wurtzite CdTe (P6₃mc), ε_biax = +0.8% in the (0001) plane / r2SCAN+rVV10 / V/N 35.1 Å³ per atom [observed: unstrained CdTe (F-43m): volume = 34.01 Å³/atom (diffraction)]
cuprostibite (Cu₂Sb), ε_biax = +1.5% in the (001) plane / r²SCAN / V/N 16.4 Å³ per atom [observed: unstrained Cu2Sb (P4/nmm): volume = 16.28 Å³/atom (diffraction)]
cubic Ca₃Au₈ (Im3̄m) / GGA-PBEsol / V/N 21.6 Å³ per atom
Na2CdSnTe4 (I-42m) / MACE-MPA-0 (machine-learned potential) / V/N 32.3 Å³ per atom
Fe (Fm-3m) / DFT-LDA / V/N 9.6 Å³ per atom [observed: volume = 11.58 Å³/atom (diffraction)]
ellisite (Tl3AsS3) (R3m), at 2 GPa / PET-OMAD-S (machine-learned potential) / V/N 24.0 Å³ per atom [observed: Tl3AsS3 (R3m) at ambient pressure: volume = 26.41 Å³/atom (diffraction)]
tetragonal NbMoN₂ (P4/mmm) / MACE-MPA-0 (machine-learned potential) / V/N 10.8 Å³ per atom
cubic PbTiO3 (Pm-3m), started as Pmmm / PBE+U / V/N 12.6 Å³ per atom [observed: PbTiO3 (P4mm): volume = 12.62 Å³/atom (298 K, diffraction)]
CaOsS3 (I4/mcm) / MACE-MPA-0 (machine-learned potential) / V/N 19.0 Å³ per atom
KNbO3 (Pm-3m), -1% biaxial strain in the (001) plane / MACE-MPA-0 (machine-learned potential) / V/N 13.1 Å³ per atom [observed: unstrained KNbO3 (P4mm): volume = 12.98 Å³/atom (diffraction)]
GaP (P-6m2) / DFT-LDA / V/N 21.6 Å³ per atom [observed: GaP (F-43m): volume = 20.24 Å³/atom (diffraction)]
rhombohedral W₄SeS₇ (R3m), ε_biax = +0.5% in the (0001) plane / PBE+D3(BJ) / V/N 17.8 Å³ per atom